crystal  space group  system  functional  result  experiment
Cr2CsS2F  P4/mmm  -  r2SCAN+rVV10  current spin polarization along the optimal direction 20 %; maximum altermagnetic splitting ΔE_max 1.23 eV; average AM spin splitting 0.357 eV; energy gain of the most stable altermagnetic configuration over the lowest non-altermagnetic one 4.1 meV per magnetic atom  -
AuBaSb  P63/mmc  -  r²SCAN  shear modulus 30 GPa; E 74 GPa  -
MgK4H6  R-3c  -  r2SCAN+rVV10  magnetization M 0.00 Bohr magnetons per atom  -
MgTe  Pm-3m  -  HSE  magnetization M 0.00 Bohr magnetons per atom  -
GaNiTb  Pnma  -  GGA-PBE  V/N 18.2 A^3/atom  -
Zn2PtSc  Fm-3m  -  r²SCAN  shear modulus 44 GPa; E 120 GPa  -
Ra2CaMoO6  Fm-3m  -  HSE  theoretical lowest direct bandgap 3.58 eV; theoretical density 7.48 g/cm^3; formation energy with respect to competing phases -71 meV per atom  -
Sn2In3Au4  P63/mmc  -  r²SCAN  V/N 23.0 A^3/atom  -
FeV3Zr2  R-3m  -  r²SCAN  theoretical electronic band gap 0.00 eV  -
Ir3Re  Pm-3m  -  GGA-PBE  formation energy from the elements -0.09 eV per atom  -
NaNbSe2  P63/mmc  -  GGA-PBE  V/N 20.8 A^3/atom  volume 20.10 Å³/atom (diffraction)
Ac2NiCoO6  P21/c  -  r2SCAN+U  V/N 12.2 A^3/atom  -
ordered Rb0.5Na0.5F  P4/mmm  -  r²SCAN  V/N 18.1 A^3/atom  -
TiLaSbO6  P312  -  GGA-PBE  V/N 13.9 A^3/atom  -
Sr2Si  P21/c  -  r²SCAN  V/N 36.9 A^3/atom  Sr2Si (Pnma): volume 33.35 Å³/atom (diffraction)
LiRbS  P4/nmm  -  G0W0@r2SCAN  theoretical direct–fundamental quasiparticle gap difference (G₀W₀, electron–hole interaction neglected) 0.06 eV  -
Zr2IBr2Cl3  Amm2  -  HSE  theoretical electronic band gap 0.96 eV  -
MnLa2N3  Immm  -  r²SCAN  theoretical density 6.80 g/cm^3; cohesive energy 5.52 eV per atom  -
LaLuAl2O6  R32  -  r²SCAN  theoretical density 7.37 g/cm^3; formation energy with respect to competing phases 62 meV per atom; cohesive energy 6.80 eV per atom  -
BaOsNbO6  P312  -  HSE  theoretical electronic band gap 2.69 eV  -
NiKO2  P3121  -  r2SCAN linear response  spin-wave velocity vsw from linear-response theory 95.1 km s⁻¹  -
LuNi2Si2  P4/nmm  no spin  r²SCAN  formation energy from the elements -0.84 eV per atom  -
MnTlF4  C2/c  -  r2SCAN+U  formation energy from the elements -2.57 eV per atom  -
CaBa2Li3  P63/mmc  -  r²SCAN  theoretical electronic band gap 0.00 eV  -